Computed values

We ran PET-OMAD-S (machine-learned potential) on NaGeSb (P6_3mc, hexagonal) and found that its VRH shear modulus G is 16.33 GPa, its Young's modulus E in the Hill approximation is 41.04 GPa, its single-crystal elastic constant C11 is 59.66 GPa, its single-crystal elastic constant C12 is 13.41 GPa, its single-crystal elastic constant C13 is 16.80 GPa and its single-crystal elastic constant C33 is 42.07 GPa. When neptunium trichloride (P6_3/m, hexagonal) is calculated with N12, the V/N is 25.1 Å³ per atom. Experimentally, it has a volume of 25.36 Å³/atom (diffraction). When a 2D sheet of bismuth oxyfluoride is calculated with HSE06@PBE, the conduction band minimum below the vacuum level is 2.76 eV. When ScInSeTe2 (R-3m, rhombohedral) (R-3m ordering, 0% unlike pairs) is calculated with r2SCAN+D3(BJ), the V/N is 28.5 Å³ per atom.